GGA-PBEsol predicts that the rutile vanadium dioxide (100) surface [P4_2/mnm] (11.3-Å-thick slab) has a net magnetic moment μ of 0.3 μB/atom.

MS2 gives a (001) film of lead selenide (PbSe) (approximately 9 Å thick) an electron affinity of 3.7 eV.

optB88-vdW predicts that the (110) surface of indium antimonide (InSb) (13.8-Å-thick slab) (remark: doubtful: it includes the strain energy of another functional's geometry) has a surface energy γ of 0.5 J m⁻².

GGA-PBEsol predicts that the (0001) surface of dhcp Al [P63/mmc] (11.7 Å film) has a vacuum work function of 4.0 eV. Experiment gives Al (Fm-3m) a work function of 4.2 eV (approximate).

GGA-PBE gives monoclinic ordered Hf0.5Ti0.5O2 [P2/c] a volume per atom of 13 Å³/atom.

GGA-PBE gives the (110) surface of MoNiSi [F-43m] (9.9 Å film) a vacuum work function of 4.8 eV.

PET-OMAD-S (machine-learned potential) gives the monoclinic ordered Hf0.5Ti0.5Si (010) surface [P2_1/m] (5.5-Å-thick slab) a surface energy γ of 2.0 J m⁻².

MACE-MPA-0+D3(BJ) (machine-learned potential) predicts that ZrSn3S8 [P2/m] has a volume per atom of 22 Å³/atom.

PBE0@PBE gives the zinc-blende ZnS (110) surface (5.7-Å-thick slab) an ionisation energy of 7.2 eV. Experimentally, it has an ionisation energy of 7.5 eV ((110) face, photoemission).

GGA-PBE gives Ge_Bi in rhombohedral bismuth ferrite (site fraction 1/6) a lattice constant a of 5.527 Å, a lattice parameter c of 14.04 Å, an average bond length at the dopant site (6 nearest neighbors) of 1.997 Å and a relative variation of the volume per atom of -3.025 %.

PET-OMat-S (machine-learned potential) gives Ge substituting for P (site 2 of 3) in In5AlP4As2 [Cm] (1 in 12) a substitution energy of 1.3 eV.

GGA-PBE gives Zr substituting for Ta in TaNbCo4 [P-3m1] (25% Zr) a mean density of states in a window of roughly ±0.4 eV centred on E_F of 1.460 states/eV per atom, a spin polarization near E_F of -10.53 %, a net spin magnetic moment per cell of 8.453 μ_B and a maximum atom-resolved spin moment of 0.898 μ_B.